Simulation summary

Q: What does DFT-HSE06 give for CsCeCdSe3 (Cmcm)?
A: The volume is 34.5 Å³/atom.
In the lab, it shows a volume of 32.91 Å³/atom (153 K, diffraction).

Task: estimate the DFT-HSE06 result for AlPd2 (Pnma).
Answer: formation enthalpy -0.98 eV/atom

Q: What does DFT-r2SCAN give for hexagonal VSi2?
A: The longitudinal wave velocity v_l is 9.21 km/s, the shear sound velocity is 5.84 km/s and the Debye temperature T_D is 824 K.
Experimentally, it has a longitudinal speed of sound of 8.76 km/s (by ultrasonic measurement), a transverse speed of sound of 5.535 km/s (ultrasonic) and a Debye temperature of 665 K (calorimetric, low-temperature specific heat).

Task: estimate the AM05 result for Mo3Bi2O12 (P21/c).
Answer: lattice constant a 7.721 Å, lattice parameter b 11.474 Å, lattice constant c 11.958 Å and unit-cell angle β 113.87 °

Q: What does rVV10 give for beta-brass (ZnCu)?
A: The volume is 13.2 Å³/atom.
Experimentally, it has a volume of 12.77 Å³/atom (diffraction).

Task: estimate the OFR2 result for RuSe2 (Pa-3).
Answer: volume 17.4 Å³/atom
In the lab, it shows a volume of 17.41 Å³/atom (diffraction).

Q: What does PBEsol, at 300 K with vibrations, on the crystal relaxed again in that give for Nb2SnC MAX phase (P63/mmc)?
A: The volume is 15.7 Å³/atom.

Task: estimate the AM05 result for rock-salt SnTe (Fm-3m).
Answer: volume 31.2 Å³/atom
Experiment gives SnTe (Fm-3m) a volume of 31.55 Å³/atom (diffraction).

Task: estimate the revPBE result for CaO2H2 (P-3m1) (remark: the highest polar mode's).
Answer: TO phonon frequency at Γ 3743 1/cm

Task: estimate the DFT-r2SCAN result for B2 RhSc.
Answer: volume 16.6 Å³/atom
As measured, RhSc (Pm-3m) has a volume of 16.45 Å³/atom (diffraction).

Q: What does DFT-r2SCAN give for TiCo2Si (Fm-3m)?
A: The formation enthalpy is -0.68 eV/atom.
When it is measured, the formation enthalpy is -245.6 kJ/mol (powder, 298 K, high-temperature direct synthesis calorimetry).

Task: estimate the mBJ result for Sm2O3 (C2/m) (on the r2SCAN structure) (remark: 4f levels left out).
Answer: calculated electronic band gap 5.29 eV
Experiment gives Sm2O3 (B-form, C2/m) an optical gap of 5.04 eV (film, 298 K, UV absorption edge).

Task: estimate the DFT-PBEsol result for chalcopyrite CdSnP2 (I-42d).
Answer: formation enthalpy -0.09 eV/atom
Experiment gives CdSnP2 (I-42d) a formation enthalpy of -89.8 kJ/mol.

Task: estimate the HSE06+D3 result for cubic ZrO2.
Answer: maximum Gamma-point phonon wavenumber with the LO-TO correction 698 1/cm and zone-center LO phonon frequency 698 1/cm
Measurements on it find a zone-centre LO phonon of 680 cm⁻¹ (fluorite).

Q: What does LAK give for pyrite-type OsTe2 (on the r2SCAN structure)?
A: The calculated electronic band gap is 0.19 eV.

Task: estimate the HSE06+D3 result for LaB6 (Pm-3m).
Answer: aggregate shear modulus 145 GPa, effective isotropic Young modulus Y 346 GPa, isotropic Poisson's ratio 0.198, elastic stiffness coefficient c11 523 GPa, elastic stiffness coefficient c12 25.1 GPa and elastic stiffness coefficient c13 25.1 GPa
In the lab, it shows a Young's modulus of 478 GPa (CaB6 type), a Poisson's ratio of 0.2, a C11 of 453 GPa and a C12 of 18 GPa (single crystal, 200 K, ultrasonic).